First-principles data

tetragonal InGa2AlAs4 in P-42m, tetragonal; DD-RSH-CAM; calculated energy band gap: 1.34 eV
trigonal Sc2InN3 in P-3m1, trigonal; r2SCAN+rVV10; calculated energy band gap: 1.39 eV
Al3P2As in I-4m2, +3% biaxial strain in the (001) plane, other dimensions held; HSE06; calculated energy band gap: 2.15 eV
orthorhombic ZrNbTi2N4 in Pmm2, orthorhombic; HSE06; calculated energy band gap: 0.00 eV
hexagonal Y2AgAuTe in P-6m2, hexagonal; r²SCAN; calculated energy band gap: 0.00 eV
monoclinic SrAgO2 in C2/m, monoclinic, -1.2% uniaxial deformation along [001]; SOGGA11-X; calculated energy band gap: 3.27 eV
wurtz-stannite AgCd2GaSe4; DSH; calculated energy band gap: 1.95 eV [measured: band gap 1.7 eV (293 K, optical absorption edge)]
monoclinic Ga2AlB2P5 in Cm, monoclinic; PBEsol; calculated energy band gap: 0.30 eV
tetragonal CsRbS in P4_2/mmc, tetragonal; M08-SO; calculated energy band gap: 3.61 eV
orthorhombic In5As3S3 in Pmm2, orthorhombic; HSE12; calculated energy band gap: 1.24 eV
monoclinic Rb4AuBr2Cl in P2/m, monoclinic; r²SCAN; calculated energy band gap: 3.75 eV
orthorhombic SnSiGe2 in Pmm2, orthorhombic, at p = 4.5 GPa; MS0 (remark: doubtful: so small a gap may close between the k-points); calculated energy band gap: 0.02 eV
InGaAlBAs4 in I-4, on the lattice of InGaAlBP4; r²SCAN; calculated energy band gap: 1.15 eV
trigonal Nb2Mo2Se5Te3 in P3m1, trigonal; HSE06; calculated energy band gap: 0.00 eV
Sc2NiZnSi2 in Pmm2; HISS; calculated energy band gap: 0.00 eV
hexagonal NbCu2 in P6/mmm, hexagonal, lattice fixed to that of NbAu2; WC; calculated energy band gap: 0.00 eV
triclinic Lu5ScWO12 in P1, triclinic; r²SCAN; calculated energy band gap: 3.16 eV
monoclinic Ag3InGa2Te6 in C2, monoclinic; PBE0; calculated energy band gap: 1.16 eV
chalcopyrite CdSiAs2, [110], [001] shear strain component = +1.5%; B3LYP+SOC; calculated energy band gap: 1.23 eV [measured: unstrained CdSiAs2 (chalcopyrite, I-42d): band gap 1.55 eV (298 K, direct)]
trigonal KLiZrF6 in P312, trigonal; HSE06; calculated energy band gap: 9.49 eV
monoclinic Sn2Te2S in C2/m, monoclinic; vdW-DF2; calculated energy band gap: 0.00 eV
monoclinic HfTiSe4 in P2_1, monoclinic; MS0; calculated energy band gap: 0.47 eV
hexagonal Zr2N2Se in P6_3/mmc, hexagonal, -1% biaxial strain parallel to (0001); HISS; calculated energy band gap: 1.55 eV
tetragonal PbGaAlSe4 in P4/nbm, tetragonal, lattice fixed to that of PbGaAlS4; HSE06; calculated energy band gap: 1.74 eV